When Al3GaSb2Bi2 (Fmm2) is calculated with HSE06, the calculated minimum direct band gap is 0.773 eV.
We ran r²SCAN+SOC on Rb2AcBiS4 (P2/m) (remark: doubtful) and found that its electron band mass is 0.53 mₑ.
We ran AM05 on SbSO (I4/mmm, No. 139) (-1% uniaxial strain along [110]) and found that its lowest q = 0 optical phonon frequency ν_opt (minus sign if imaginary) is 44.55 cm^-1.
We ran MACE-MPA-0 (machine-learned potential) on Y3InN (Pm-3m, No. 221) (remark: without LO-TO splitting) and found that its highest optical phonon frequency at Γ is 300 cm^-1.
When anti-CdCl2-type diyttrium carbide is calculated with HISS (remark: without LO-TO splitting), the highest optical phonon frequency at Γ is 415 cm^-1.
When In3AlAs3Bi (R3m, No. 160) is calculated with HSE06, the mean density of states in a window of roughly ±0.2 eV centred on E_F is 0.035 states/eV per atom.
When LaZnAsN (R3m) is calculated with r²SCAN, the heat of formation is -0.88 eV/atom.
We ran RS-DDH on Cd2SeTe (I-42d, No. 122) (at 2 GPa) and found that its calculated VBM–CBM gap is 1.54 eV.
When CaEu2Zn2Ga (I4mm, No. 107) is calculated with r²SCAN, the volume per atom is 25.4 A^3/atom.
We ran BEEF-vdW on ZnInAl3 (Cm, No. 8) and found that its volume per atom is 20.0 A^3/atom.
When lithium fluoride (LiF) (I4/mmm, No. 139) is calculated with rVV10 (remark: without LO-TO splitting), the highest optical phonon frequency at Γ is 455 cm^-1. In the lab, LiF (Fm-3m) shows a highest zone-centre phonon of 305.2 cm⁻¹.
When epsilon-FeSi (P213) is calculated with PBEsol (remark: without LO-TO splitting), the highest optical phonon frequency at Γ is 481 cm^-1. In experiments on it, the highest zone-centre phonon is 466 cm⁻¹ (cubic, single crystal, 20 K, infrared reflectivity with Kramers-Kronig analysis).
When Pb3S2Se (P-3m1, No. 164) is calculated with PBEsol, the lowest q = 0 optical phonon frequency ν_opt (minus sign if imaginary) is 45.57 cm^-1, the Tr(κ_L)/3 at room temperature is 1.508 W m⁻¹ K⁻¹, the lattice thermal conductivity perpendicular to the c axis at room temperature is 1.466 W m⁻¹ K⁻¹ and the κ_l,avg (300 K, no isotope scattering) is 1.510 W m⁻¹ K⁻¹.
We ran r²SCAN on ScYO3 (R-3, No. 148) and found that its polycrystalline shear modulus in the Voigt-Reuss-Hill approximation is 73.17 GPa, its VRH Young's modulus is 191.3 GPa, its elastic tensor component C11 is 291.4 GPa, its elastic tensor component C12 is 145.2 GPa and its elastic tensor component C13 is 105.0 GPa.
When rhombohedral potassium niobate (+1.6% biaxial strain in the (11-20) plane) is calculated with HSE06, the calculated VBM–CBM gap is 3.69 eV.
When CaTlSbCl6 (P312) is calculated with LDA, the calculated VBM–CBM gap is 2.96 eV.
We ran PBEsol on LiVSe3 (Cm, No. 8) and found that its lowest q = 0 optical phonon frequency ν_opt (minus sign if imaginary) is 61.94 cm^-1.
We ran SevenNet-l3i5 (machine-learned potential) on TaNb3Ni4Ga4 (P-43m, No. 215) and found that its polycrystalline shear modulus in the Voigt-Reuss-Hill approximation is 25.56 GPa, its VRH Young's modulus is 73.08 GPa, its ω_max(Γ) of the simulation cell is 255.0 cm^-1, its ΔE_mix vs. F-43m TaNiGa and F-43m NbNiGa is -1.608 meV atom⁻¹, its Poisson's ratio ν_H in the Hill approximation is 0.429 and its aggregate compressional wave velocity V_P is 4.915 km s⁻¹.
We ran SevenNet-l3i5 (machine-learned potential) on In4Br3Cl (Cm, No. 8) and found that its bulk modulus B is 7 GPa.
We ran LDA on barium hexafluorostannate (BaSnF6) (R-3m, No. 166) and found that its heat of formation is -3.31 eV/atom.
We ran HSE06 on YAgO2 (P2/m, No. 10) and found that its calculated VBM–CBM gap is 2.71 eV.
When ZrNb5N6 (P-6m2, No. 187) is calculated with HLE17, the calculated VBM–CBM gap is 0.00 eV.
We ran r²SCAN+rVV10 on Zr2SSe2Te (Pm, No. 6) and found that its mean density of states in a window of roughly ±0.4 eV centred on E_F is 0.098 states/eV per atom.
We ran PBEsol on BaNi (P63/mmc, No. 194) (on the lattice of BaPt) (remark: without LO-TO splitting) and found that its highest optical phonon frequency at Γ is 110 cm^-1.
When Co2AlSi2 (P-3m1, No. 164) is calculated with HSE06, the heat of formation is -0.36 eV/atom.
When Cu2MgGeSe4 (I-42m, No. 121) is calculated with PET-MAD-S 1.6 (machine-learned potential), the heat of formation is -0.58 eV/atom.
When Sn6SiS2O6 (R3m) is calculated with rVV10, the calculated VBM–CBM gap is 1.61 eV.
We ran HSE06 on Ba3TiZr2O9 (P-3m1, No. 164) and found that its calculated minimum direct band gap is 4.314 eV and its harmonic mean of the directional hole effective masses is 1.186 mₑ.
When ScInN2 (P3m1, No. 156) is calculated with PBEsol, the electron band mass is 0.20 mₑ.
We ran r²SCAN on rubidium hexafluorohafnate (Rb2HfF6) (P-3m1, No. 164) and found that its heat of formation is -3.70 eV/atom.
When Cs2NaAlBr6 (Fm-3m, No. 225) is calculated with HSE06, the lowest q = 0 optical phonon frequency ν_opt (minus sign if imaginary) is 23.35 cm^-1.
When Pb3CdSe2Te2 (R-3m) is calculated with BEEF-vdW, the harmonic mean of the directional hole effective masses is 0.359 mₑ.